[DFT-PBE] orthorhombic tantalum(V) nitride, ε_biax = -1.2% in the (001) plane: unit-cell parameter a = 3.859 Å, unit-cell edge length b = 10.19 Å, lattice constant c = 10.44 Å, crystallographic density D_x = 9.912 g/cm³, mean nearest-neighbour (NN) spacing = 1.993 Å, distance from nitrogen to the closest atom in its first coordination shell = 1.949 Å; vs experiment: Ta3N5 (Cmcm): a = 3.893, b = 10.264, c = 10.264 Å (diffraction, on the paper's own axes); unstrained Ta3N5 (Cmcm): density = 9.85 g/cm³
[DFT-PBE] YLuAl2O6 (I-42m): unit-cell parameter a = 5.236 Å, lattice constant c = 7.450 Å, crystallographic density D_x = 6.729 g/cm³, mean nearest-neighbour (NN) spacing = 1.973 Å
[DFT-PBEsol] Sc2YAlN4 (Pmmm), pressurized to 5 GPa: unit-cell parameter a = 3.114 Å, unit-cell edge length b = 4.552 Å, lattice constant c = 6.250 Å, crystallographic density D_x = 4.907 g/cm³, mean nearest-neighbour (NN) spacing = 2.157 Å, mean bond length between the Y site and its 6 nearest neighbours = 2.316 Å
[DFT-PBEsol] Ru3Ni (Immm), pressurized to 1.5 GPa: unit-cell parameter a = 2.746 Å, unit-cell edge length b = 4.237 Å, lattice constant c = 8.767 Å, crystallographic density D_x = 11.79 g/cm³, mean nearest-neighbour (NN) spacing = 2.434 Å, distance from nickel to the closest atom in its first coordination shell = 2.404 Å
[DFT-PBEsol] ZrPdNi2Si4 (Pm), +1.5% biaxial strain in the (001) plane: unit-cell parameter a = 5.521 Å, unit-cell edge length b = 3.674 Å, lattice constant c = 11.17 Å, crystallographic density D_x = 6.307 g/cm³, mean nearest-neighbour (NN) spacing = 2.371 Å, distance from zirconium to the closest atom in its first coordination shell = 2.692 Å
[DFT-PBEsol] Ba2HfZrP4 (P4mm): unit-cell parameter a = 4.861 Å, lattice constant c = 9.326 Å, crystallographic density D_x = 5.035 g/cm³, mean nearest-neighbour (NN) spacing = 2.622 Å, distance from zirconium to the closest atom in its first coordination shell = 2.404 Å, maximum first-shell Zr–neighbour separation r_max = 2.562 Å
[DFT-PBEsol] chalcopyrite silver indium selenide, ε_biax = -2% in the (001) plane: unit-cell parameter a = 5.940 Å, lattice constant c = 12.23 Å, crystallographic density D_x = 5.856 g/cm³, mean nearest-neighbour (NN) spacing = 2.595 Å, distance from silver to the closest atom in its first coordination shell = 2.593 Å, maximum first-shell Ag–neighbour separation r_max = 2.593 Å; vs experiment: unstrained AgInSe2 (chalcopyrite, I-42d): a = 6.102, c = 11.69 Å (298 K), density = 5.81 g/cm³ (X-ray)
[DFT (r2SCAN)] TiAl3 (C2/m): unit-cell parameter a = 9.540 Å, unit-cell edge length b = 2.852 Å, lattice constant c = 9.605 Å, crystallographic density D_x = 3.297 g/cm³, mean nearest-neighbour (NN) spacing = 2.765 Å, conventional unit cell angle β = 96.68 degrees; vs experiment: TiAl3 (D0_22, I4/mmm): density = 3.369 g/cm³
[DFT-PBEsol] NaSbTe2 (P3m1): unit-cell parameter a = 5.201 Å, lattice constant c = 6.517 Å, crystallographic density D_x = 4.351 g/cm³, mean nearest-neighbour (NN) spacing = 2.878 Å, smallest separation between any sodium atom and another atom = 3.003 Å; vs experiment: NaSbTe2 (cubic, Fm-3m): density = 5.24 g/cm³ (calculated from lattice parameters; quenched, metastable)
[DFT-PBEsol] ScIn2GaO6 (R3): unit-cell parameter a = 5.347 Å, lattice constant c = 14.17 Å, crystallographic density D_x = 6.250 g/cm³, mean nearest-neighbour (NN) spacing = 2.043 Å, distance from scandium to the closest atom in its first coordination shell = 2.079 Å, maximum first-shell Sc–neighbour separation r_max = 2.177 Å
[PBE+D3(BJ)] WReS2Se2 (P-6m2), pressurized to 4 GPa: unit-cell parameter a = 3.208 Å, lattice constant c = 11.77 Å, crystallographic density D_x = 9.373 g/cm³, mean nearest-neighbour (NN) spacing = 2.449 Å, distance from tungsten to the closest atom in its first coordination shell = 2.516 Å, maximum first-shell W–neighbour separation r_max = 2.516 Å
[DFT-PBEsol] Pt5NiGe3Si (Amm2): unit-cell parameter a = 7.365 Å, unit-cell edge length b = 3.463 Å, lattice constant c = 11.95 Å, crystallographic density D_x = 13.96 g/cm³, mean nearest-neighbour (NN) spacing = 2.466 Å, distance from platinum to the closest atom in its first coordination shell = 2.409 Å
[DFT-PBEsol] CoTa2O6 (C2/m), -2.4% biaxial strain in the (001) plane: unit-cell parameter a = 9.562 Å, unit-cell edge length b = 3.663 Å, lattice constant c = 6.596 Å, crystallographic density D_x = 8.139 g/cm³, mean nearest-neighbour (NN) spacing = 1.873 Å, distance from tantalum to the closest atom in its first coordination shell = 1.826 Å
[PBE+U] BaAgMnF6 (Cc): unit-cell parameter a = 5.837 Å, unit-cell edge length b = 10.45 Å, lattice constant c = 10.60 Å, conventional unit cell angle β = 91.20 degrees
[PBE+D3(BJ)] TaSnSe4 (P-3m1): unit-cell parameter a = 3.648 Å, lattice constant c = 12.15 Å, crystallographic density D_x = 7.302 g/cm³, mean nearest-neighbour (NN) spacing = 2.656 Å, distance from selenium to the closest atom in its first coordination shell = 2.632 Å, maximum first-shell Se–neighbour separation r_max = 2.681 Å
[DFT-PBE] Co2NiPAs2 (Cmc21): unit-cell parameter a = 10.33 Å, unit-cell edge length b = 6.023 Å, lattice constant c = 5.128 Å
[r²SCAN+rVV10] B6N5As (R32): unit-cell parameter a = 4.600 Å, lattice constant c = 20.81 Å, crystallographic density D_x = 2.740 g/cm³, mean nearest-neighbour (NN) spacing = 1.507 Å
[DFT-PBEsol] FeSi-type ruthenium monosilicide: unit-cell parameter a = 4.690 Å, crystallographic density D_x = 8.318 g/cm³, mean nearest-neighbour (NN) spacing = 2.378 Å, distance from ruthenium to the closest atom in its first coordination shell = 2.378 Å, maximum first-shell Ru–neighbour separation r_max = 2.873 Å; vs experiment: a = 4.701 Å (powder), density = 8.3 g/cm³ (cubic, T^4)
[DFT-PBE] Na8InHg3Pb4 (P-6m2), ε_biax = +1.5% in the (0001) plane: unit-cell parameter a = 5.333 Å, lattice constant c = 20.30 Å, crystallographic density D_x = 5.745 g/cm³, mean nearest-neighbour (NN) spacing = 3.228 Å, distance from mercury to the closest atom in its first coordination shell = 3.079 Å, maximum first-shell Hg–neighbour separation r_max = 3.723 Å
[DFT-PBEsol] GaAlO3 (Cm), +1.5% biaxial strain in the (100) plane: unit-cell parameter a = 11.89 Å, unit-cell edge length b = 3.028 Å, lattice constant c = 5.808 Å, crystallographic density D_x = 4.747 g/cm³, mean nearest-neighbour (NN) spacing = 1.835 Å, distance from oxygen to the closest atom in its first coordination shell = 1.788 Å
[DFT-PBE] RuCoNi2Al4 (R-3m), -0.8% biaxial strain in the (0001) plane: unit-cell parameter a = 4.088 Å, lattice constant c = 20.35 Å, crystallographic density D_x = 6.518 g/cm³, mean nearest-neighbour (NN) spacing = 2.497 Å, distance from ruthenium to the closest atom in its first coordination shell = 2.526 Å, maximum first-shell Ru–neighbour separation r_max = 2.581 Å
[PBE+D3(BJ)] TaReSe4 (P-6m2), pressurized to 0.5 GPa: unit-cell parameter a = 3.380 Å, lattice constant c = 12.21 Å, crystallographic density D_x = 9.389 g/cm³, mean nearest-neighbour (NN) spacing = 2.551 Å, distance from selenium to the closest atom in its first coordination shell = 2.519 Å, maximum first-shell Se–neighbour separation r_max = 2.583 Å
[DFT-PBE] ZrRuSi (P-62m), ε_biax = -3% in the (0001) plane: unit-cell parameter a = 6.501 Å, lattice constant c = 3.838 Å, crystallographic density D_x = 7.816 g/cm³, mean nearest-neighbour (NN) spacing = 2.574 Å, distance from ruthenium to the closest atom in its first coordination shell = 2.491 Å, maximum first-shell Ru–neighbour separation r_max = 3.068 Å; vs experiment: unstrained ZrRuSi (P-62m): a = 6.684, c = 3.672 Å
[DFT-PBEsol] Pb5SSe4 (I4/mmm), -1.5% biaxial strain in the (110) plane: unit-cell parameter a = 4.263 Å, lattice constant c = 29.86 Å, crystallographic density D_x = 8.471 g/cm³, mean nearest-neighbour (NN) spacing = 2.962 Å, distance from lead to the closest atom in its first coordination shell = 2.913 Å, maximum first-shell Pb–neighbour separation r_max = 3.042 Å
[DFT-PBEsol] GeSiO4 (P-42_1m), ε_biax = -1.2% in the (001) plane: unit-cell parameter a = 4.253 Å, lattice constant c = 5.621 Å, crystallographic density D_x = 5.379 g/cm³, mean nearest-neighbour (NN) spacing = 1.794 Å, distance from germanium to the closest atom in its first coordination shell = 1.865 Å, maximum first-shell Ge–neighbour separation r_max = 1.881 Å
[DFT (r2SCAN)] PtCu3 (C2/m), -2.25% biaxial strain in the (100) plane: unit-cell parameter a = 8.760 Å, unit-cell edge length b = 2.671 Å, lattice constant c = 4.308 Å, crystallographic density D_x = 13.04 g/cm³, mean nearest-neighbour (NN) spacing = 2.517 Å, distance from copper to the closest atom in its first coordination shell = 2.500 Å
[PBE+D3(BJ)] W4S7Se (Cm): unit-cell parameter a = 25.07 Å, unit-cell edge length b = 3.169 Å, lattice constant c = 5.486 Å, crystallographic density D_x = 8.109 g/cm³, mean nearest-neighbour (NN) spacing = 2.417 Å, conventional unit cell angle β = 102.6 degrees
[DFT-PBE] HfAuGa (P-6m2): unit-cell parameter a = 4.481 Å, lattice constant c = 6.310 Å, crystallographic density D_x = 13.48 g/cm³, mean nearest-neighbour (NN) spacing = 2.724 Å, distance from gallium to the closest atom in its first coordination shell = 2.592 Å, maximum first-shell Ga–neighbour separation r_max = 2.592 Å
[DFT-PBEsol] Ni3Al4 (R-3m): unit-cell parameter a = 2.739 Å, lattice constant c = 42.02 Å, crystallographic density D_x = 5.184 g/cm³, mean nearest-neighbour (NN) spacing = 2.429 Å, distance from nickel to the closest atom in its first coordination shell = 2.417 Å, maximum first-shell Ni–neighbour separation r_max = 2.739 Å
[rev-vdW-DF2] BN (P-6m2): unit-cell parameter a = 2.511 Å, lattice constant c = 6.478 Å, crystallographic density D_x = 2.331 g/cm³, mean nearest-neighbour (NN) spacing = 1.449 Å, distance from nitrogen to the closest atom in its first coordination shell = 1.449 Å, maximum first-shell N–neighbour separation r_max = 1.449 Å; vs experiment: a = 2.504, c = 6.674 Å (α-BN, graphite type); BN (phase not stated): density = 2.25 g/cm³ (ceramic, 0 to 5% porosity)
[DFT-PBE] hcp cobalt (P6_3/mmc): unit-cell parameter a = 2.491 Å, lattice constant c = 4.031 Å, crystallographic density D_x = 9.032 g/cm³, mean nearest-neighbour (NN) spacing = 2.476 Å, distance from cobalt to the closest atom in its first coordination shell = 2.476 Å, maximum first-shell Co–neighbour separation r_max = 2.491 Å; vs experiment: a = 2.51, c = 4.068 Å (hcp, 298 K), density = 8.85 g/cm³ (hcp, 298 K)
[DFT (r2SCAN)] Sn2GeSi2 (Imm2), uniaxial [100] strain of +2.4%: unit-cell parameter a = 4.251 Å, unit-cell edge length b = 4.201 Å, lattice constant c = 29.66 Å, crystallographic density D_x = 4.593 g/cm³, mean nearest-neighbour (NN) spacing = 2.527 Å, distance from tin to the closest atom in its first coordination shell = 2.588 Å